Q: What does DFT (PBEsol) give for SrCaRu2O6 in I-42m?
A: The ΔE<sub>f</sub> is -1.86 eV atom⁻¹.

Task: estimate the revPBE result for Ni<sub>6</sub>Sn<sub>2</sub>BiSb in Pmm2 (remark: doubtful: it includes the strain energy of another functional's geometry).
Answer: ΔE<sub>f</sub> -0.04 eV atom⁻¹

Q: What does DFT (PBEsol) give for TaSi<sub>2</sub> in I4/mmm?
A: The ΔE<sub>f</sub> is -0.51 eV atom⁻¹.
When TaSi2 (hexagonal, P6222) is measured, the formation enthalpy is -119.3 kJ/mol, or -0.4122 eV/atom.

Q: What does DFT (PBEsol) give for Pb<sub>3</sub>CdSn<sub>2</sub>Te<sub>3</sub>Se<sub>3</sub> in Amm2?
A: The ΔE<sub>f</sub> is -0.38 eV atom⁻¹.

Q: What does r2SCAN+rVV10 give for GeSiN<sub>2</sub>O in P2<sub>1</sub> (remark: doubtful: it includes the strain energy of another functional's geometry)?
A: The ΔE<sub>f</sub> is -1.28 eV atom⁻¹.

Task: estimate the DFT (PBE) result for Pb<sub>4</sub>HfSnSb<sub>2</sub>O<sub>13</sub> in Cm (remark: doubtful: it includes the strain energy of another functional's geometry).
Answer: ΔE<sub>f</sub> -1.68 eV atom⁻¹

Q: What does r2SCAN meta-GGA give for Ta4AsP3 in Cm?
A: The ΔE<sub>f</sub> is -0.91 eV atom⁻¹.

Q: What does MACE-MPA-0 (machine-learned potential) give for InGa<sub>3</sub>Al<sub>2</sub>As<sub>2</sub>Sb<sub>4</sub> in Cm?
A: The ΔE<sub>f</sub> is -0.21 eV atom⁻¹.

Q: What does PET-MAD-S 1.6+D3(BJ) (machine-learned potential) give for a two-dimensional (2D) nanosheet of Bi<sub>2</sub>Sb<sub>2</sub>SeTe<sub>5</sub> in C2/m (1L)?
A: The ΔE<sub>f</sub> is -0.18 eV atom⁻¹.

Task: estimate the DFT (PBEsol) result for ferroelectric LiTaO<sub>3</sub> in R3c.
Answer: ΔE<sub>f</sub> -2.76 eV atom⁻¹
Measurements on it find a formation enthalpy of -1416 kJ/mol (rhombohedral, powder, 298 K, oxide melt solution calorimetry with thermochemical cycle).

Q: What does MACE-MPA-0 (machine-learned potential) give for CsCoCl<sub>3</sub> in P6<sub>3</sub>/mmc?
A: The ΔE<sub>f</sub> is -1.31 eV atom⁻¹.

Q: What does PBE+D3(BJ) give for SnZnSe<sub>2</sub> in R3m?
A: The ΔE<sub>f</sub> is -0.40 eV atom⁻¹.

Task: estimate the LAK result for YLuSc<sub>2</sub>O<sub>6</sub> in R3 (remark: doubtful: it includes the strain energy of another functional's geometry).
Answer: ΔE<sub>f</sub> -3.85 eV atom⁻¹

Q: What does DFT-LDA give for stolzite (PbWO<sub>4</sub>)?
A: The ΔE<sub>f</sub> is -2.22 eV atom⁻¹.
As measured, PbWO4 (I41/a) has a formation enthalpy of -1121 kJ/mol (tetragonal).

Task: estimate the PET-OMat-S+D3(BJ) (machine-learned potential) result for ordered WS<sub>1.5</sub>Se<sub>0.5</sub> in Cm.
Answer: ΔE<sub>f</sub> -0.85 eV atom⁻¹

Task: estimate the PET-OMat-S (machine-learned potential) result for In2GaAl2Sb5 in Imm2.
Answer: ΔE<sub>f</sub> -0.12 eV atom⁻¹